Calculations on CaZrO3 (Cmcm) with AM05 yield a hole mass (harmonic mean over directions) of 1.015 m_e.
With GLLB-SC, we obtain for InGa5Al2As8 (C2, no. 5) (at 4.5 GPa) a hole mass (harmonic mean over directions) of 0.182 m_e.
Calculations on BaBiCuTe3 (Cmcm, no. 63) with HSE yield a calculated smallest direct gap of 1.594 eV and a median energy of the optical transitions of 3.761 eV.
With PET-MAD-S 1.6 (machine-learned potential), we obtain for In3AlGa2N3Sb3 (P31m, no. 157) (remark: without LO-TO splitting) a top optical phonon of 691 cm-1.
Calculations on SrFeBi2O6 (R3, no. 146) (+2% uniaxial strain along [0001]) with GGA-PBEsol yield a volume of 14.6 Å³/atom.
With r²SCAN, we obtain for Ba4Sn3Ge9 (Cm, no. 8) (+1.6% uniaxial strain along [001]) a density of states within about 0.4 eV of the Fermi level of 0.385 states/eV per atom, an energy relative to the unstrained cell of 1.357 meV/atom and a uniaxial stress, positive in tension of 0.964 GPa.
Calculations on C7H7BrO4 (P-1, no. 2) with SevenNet-0+D3(BJ) (machine-learned potential) (remark: without LO-TO splitting) yield a top optical phonon of 3437 cm-1.
With r²SCAN-L, we obtain for Sr2HfTiSe6 (P4mm, no. 99) (at 1.5 GPa) a density of states within about 0.2 eV of the Fermi level of 0.151 states/eV per atom.
With DFT-LDA, we obtain for Ti3SiB (Cmcm, no. 63) (at 4 GPa) a density of states within about 0.2 eV of the Fermi level of 0.727 states/eV per atom.
With GGA-PBEsol, we obtain for Ni2SiO4 spinel (+3% biaxial strain in the (001) plane, other dimensions held) a net moment of 0.57 μB/atom.
Calculations on Pb3Cl4Br2 (P-3m1, no. 164) with SCAN+rVV10 yield a calculated smallest direct gap of 3.427 eV.
Calculations on Ti2Fe3Co2 (Cm, no. 8) with GGA-PBEsol (remark: doubtful) yield an energy of formation of -0.12 eV/atom.
Calculations on Rb4ZnCdGeSn (Cm, no. 8) with MACE-MPA-0 (machine-learned potential) yield a bulk modulus of 11 GPa.
Calculations on wadsleyite (Mg2SiO4) (Imma) (+3.6% biaxial strain in the (001) plane, other dimensions held) with GGA-PBEsol (remark: doubtful) yield a hole mass (harmonic mean over directions) of 2.115 m_e.
With rVV10, we obtain for C30H36Br2N2O4 (P-1) (remark: doubtful: the cell isn't fully relaxed) a hole mass (harmonic mean over directions) of 3.456 m_e.
With GGA-PBEsol, we obtain for Ta2Se3 (P21/m, no. 11) (+1.5% biaxial strain in the (100) plane) a density of states within about 0.2 eV of the Fermi level of 0.421 states/eV per atom, an energy relative to the unstrained cell of 5.014 meV/atom and a mean in-plane stress, positive in tension of 2.606 GPa.
Calculations on Cu3Ag (I4/mmm) (on the lattice of Cu3In) with PBEsol+SOC (remark: doubtful) yield a mean Fermi velocity of 10.71 10⁵ m/s.
With r²SCAN+D3(BJ), we obtain for C9H8BrNO (P-1, no. 2) (at 2 GPa) (remark: without LO-TO splitting) a top optical phonon of 3233 cm-1.
Calculations on ZrHfSe2Te2 (P2/m, no. 10) (-1.5% uniaxial strain along [100]) with rVV10 yield an energy relative to the unstrained cell of 0.840 meV/atom and a uniaxial stress, positive in tension of -0.625 GPa.
With r²SCAN, we obtain for Cs2TlRhCl6 (Fm-3m, no. 225) a volume of 30.4 Å³/atom.
With GGA-PBEsol, we obtain for Ga3B5N6Sb2 (Pm, no. 6) (at 5 GPa) a lattice constant a of 4.981 Å, a lattice constant b of 5.364 Å, a lattice constant c of 6.973 Å, a density of 5.266 g/cm³, a mean distance to the nearest neighbour of 1.616 Å and a shortest distance from B to its first shell of neighbours of 1.383 Å.
Calculations on Hf3S5Se (R3, no. 146) with rev-vdW-DF2 yield a calculated smallest direct gap of 1.390 eV. Experiment gives Hf3S5Se (alloy, P-3m1) a band gap of 1.73 eV (300 K, optical absorption edge).
With MACE-MPA-0 (machine-learned potential), we obtain for Ba2SrIn3Si3H3 (R3, no. 146) a lowest optical phonon at the zone centre (negative if imaginary) of 59.03 cm⁻¹.
With HSE, we obtain for AsSb (C2/m) a density of states within about 0.2 eV of the Fermi level of 0.042 states/eV per atom.
Calculations on YC2 (C2/m, no. 12) with SG4 yield a volume of 12.8 Å³/atom. In the lab, YC2 (I4/mmm) shows a volume of 13.95 Å³/atom (diffraction).
Calculations on C5H12Cl2N4OZn (P-1, no. 2) (at 6 GPa) with r²SCAN+D3(BJ) yield a calculated band gap of 4.53 eV.
With r²SCAN, we obtain for MgPb3SnSe5 (R3m) (on the lattice of MgPb3SnS5) a density of states within about 0.2 eV of the Fermi level of 0.020 states/eV per atom.
Calculations on HfNi3 (Pmmn, no. 59) with HSE yield a volume of 12.7 Å³/atom.
Calculations on Zr4WMn5 (P4/mmm, no. 123) (on the lattice of Ti4WMn5) with GGA-PBEsol yield a density of states within about 0.2 eV of the Fermi level of 0.808 states/eV per atom, a spin polarisation near the Fermi level of -13.73 %, a shear modulus (Hill average) of 102.3 GPa, a Young's modulus (Hill average) of 278.1 GPa, an elastic constant C11 of 540.3 GPa and an elastic constant C12 of 228.7 GPa.
Calculations on AgCuF6 (P312, no. 149) (+2.4% shear strain between [1-100] and [0001]) with GGA-PBEsol yield a reflectance at 589 nm of 56.01 %, a refractive index at 589 nm of 1.397, an extinction coefficient at 589 nm of 2.637, a refractive index at 193 nm of 0.926 and an extinction coefficient at 193 nm of 0.139.
Calculations on Cd5SeTe4 (I-4m2, no. 119) with Stillinger-Weber (force field) yield a volume of 32.7 Å³/atom.
Calculations on AuAg2Te2 (C2/m, no. 12) with HSE (remark: doubtful: it includes the strain energy of another functional's geometry) yield an energy of formation of -0.02 eV/atom.